Crystal & Space group & experimental value & Method & Result \\
\hline
B2 CuZn & - & shear modulus 36.9 GPa (298 K, Hill average of single-crystal elastic constants, ultrasonic), C11 129.1 GPa (bcc, single crystal, ordered), C12 109.1 GPa (beta-brass, single crystal, 298 K, ultrasonic pulsing), C44 82.3 GPa (0 K, ultrasonic pulse-echo down to 4.2 K), Poisson's ratio 0.356 (298 K, adiabatic, Hill average of single-crystal elastic constants, ultrasonic); CuZn (bcc): Young's modulus 98.067 GPa (polycrystal) & MACE-MPA-0 (machine-learned potential) & arithmetic mean of the Voigt and Reuss shear moduli 33.88 GPa; polycrystalline Young's modulus (Hill) 92.33 GPa; c$_{11}$ 120.7 GPa; c$_{12}$ 107.4 GPa; c$_{44}$ 83.71 GPa; Poisson's ratio (Hill) 0.362 \\
Al2PAs & P-4m2 & - & PBEsol & arithmetic mean of the Voigt and Reuss shear moduli 42.74 GPa; polycrystalline Young's modulus (Hill) 108.7 GPa; c$_{11}$ 145.1 GPa; c$_{12}$ 33.49 GPa; c$_{13}$ 59.98 GPa \\
ScYAl$_{2}$N$_{4}$ & R3m & - & PBEsol & arithmetic mean of the Voigt and Reuss shear moduli 138.2 GPa; polycrystalline Young's modulus (Hill) 340.8 GPa; c$_{11}$ 398.0 GPa; c$_{12}$ 132.3 GPa; c$_{13}$ 93.37 GPa \\
TiRu$_{3}$Ta$_{2}$ & P$\bar{3}$m1 & - & MACE-MPA-0 (machine-learned potential) & arithmetic mean of the Voigt and Reuss shear moduli 26.56 GPa; polycrystalline Young's modulus (Hill) 76.50 GPa; c$_{11}$ 273.5 GPa; c$_{12}$ 194.2 GPa; c$_{13}$ 173.3 GPa; c$_{33}$ 288.4 GPa \\